DFT-PBEsol run on SiC3O8 (C2) finished: average volume per atom = 9 Å³ per atom
rev-vdW-DF2 run on MoO3 (Cmcm), under uniaxial strain of +2.4% in the [001] direction finished: average volume per atom = 13 Å³ per atom; vs experiment: unstrained MoO3 (Pnma): volume = 12.68 Å³/atom (diffraction)
DFT (LDA) run on EuCd2As2 (P-3m1) (remark: doubtful) finished: DOS within ~0.2 eV of EF = 0.269 states/eV per atom, spin polarisation in the vicinity of the Fermi level = 82.58 %
DFT-r2SCAN run on Pb3HfTi2O9 (Pmm2) finished: average volume per atom = 13 Å³ per atom
optB88-vdW run on double perovskite Cs2AgInBr6 (Fm-3m) finished: isotropic aggregate VP = 2.940 km/s, transverse elastic wave velocity in the polycrystal = 1.492 km/s, Debye temperature (elastic) = 152.8 K
DFT-PBEsol run on Co3Cu4Pt (P3m1), +1.6% biaxial strain parallel to (0001) finished: DOS within ~0.2 eV of EF = 0.667 states/eV per atom, spin polarisation in the vicinity of the Fermi level = -49.56 %, largest on-site spin moment = 1.653 Bohr magnetons, energy relative to the unstrained structure = 7.516 meV per atom, avg. in-plane stress (+ = tension) = 6.097 GPa
DFT-PBE run on RuCo2Si6 (P-3m1), under 5 GPa pressure finished: ΔV/V = -2.591 %
SevenNet-0+D3(BJ) (machine-learned potential) run on Ga4AsSb3 (Amm2), +1% uniaxial strain along [010], other dimensions held finished: energy relative to the unstrained structure = 0.591 meV per atom, tension-positive uniaxial stress = 0.701 GPa
DFT-PBEsol run on Cd3Be3S5Se (P3m1), under uniaxial strain of -1% in the [0001] direction finished: CBM effective mass = 0.23 m0
DFT-PBEsol run on Pb3Bi2 (P-3m1) (remark: without LO-TO splitting) finished: top zone-centre optical mode = 86 cm-1
DFT-r2SCAN run on Au finished: bulk modulus = 155 GPa; vs experiment: bulk modulus = 167 GPa
DFT-PBE run on CoSe (Cmcm), (001) biaxial strain, ε∥ = +2%, ε⊥ = 0 finished: net spin moment = 0.0 μ_B/atom
MACE-MPA-0+D3(BJ) (machine-learned potential) run on HfZrS2Se2 (P-3m1), +3% uniaxial deformation along [1-100], cell otherwise fixed finished: minimum optical phonon frequency ω_min at the Γ point (imaginary modes negative) = 21.29 cm-1
DFT-PBEsol run on tetragonal BiOCl (P4/nmm) finished: average volume per atom = 18 Å³ per atom; vs experiment: volume = 18.59 Å³/atom (diffraction)
DFT-PBEsol run on L12 LaTl3 (Pm-3m) finished: c44 = 28.76 GPa
PET-OMat-S (machine-learned potential) run on B2 SiRu, +1.6% biaxial strain parallel to (001) finished: minimum optical phonon frequency ω_min at the Γ point (imaginary modes negative) = 208.7 cm-1